DFT results

formula & symmetry & system & functional & remark & computed band gap [eV] & experimental value \\
\hline
Cs2ZnCl4F & No. 123 & - & HSE03 & - & 0.00 & - \\
SnSSe & I41md & +1.5% uniaxial strain along [110] & r²SCAN & - & 0.95 & SnSSe (alloy, P-3m1): band gap = 1.59 eV (nanostructure, diffuse reflectance) \\
MnS (manganese(II) sulfide) & No. 119 & - & HSE & - & 3.60 & - \\
Sr2YLaIr & P4/mmm & - & revTPSS & - & 0.00 & - \\
B5N3PAs & No. 44 & [001]–[100] shear strain: +1.5% & r²SCAN+SOC & - & 0.70 & - \\
TlInSeCl6 & I-4 & - & evGW0@PBEsol & - & 3.77 & - \\
wurtzite beryllium oxide & - & (10-10) biaxial strain, ε = -2% & WC & - & 7.81 & unstrained BeO (P63mc): band gap = 10.6 eV \\
K2GaH5 & No. 123 & - & HSE & - & 2.05 & - \\
AgZn2AlS4 & I-42m & on the lattice of NaZn2AlS4 & DSH & - & 3.54 & - \\
InAl5AsSb5 & No. 156 & (11-20) biaxial strain, ε = +1.5% & TM & - & 0.61 & - \\
YSc2Al3N6 & P-3m1 & - & HSE & - & 0.98 & - \\
Sc2Pd2Zn & No. 71 & lattice parameters set to Sc2Ni2Zn values & HSE & - & 0.00 & - \\
PbGe4SSe4 & R3m & - & B3LYP & doubtful & 0.80 & - \\
KNaMg2Ge4O10F2 & C2/m & - & B3LYP & - & 5.44 & - \\
Pb5Ge2S5Se2 & No. 160 & - & LC-ωPBE+SOC & - & 4.22 & - \\
SnC (tin carbide) & No. 160 & - & optB88-vdW & - & 1.02 & - \\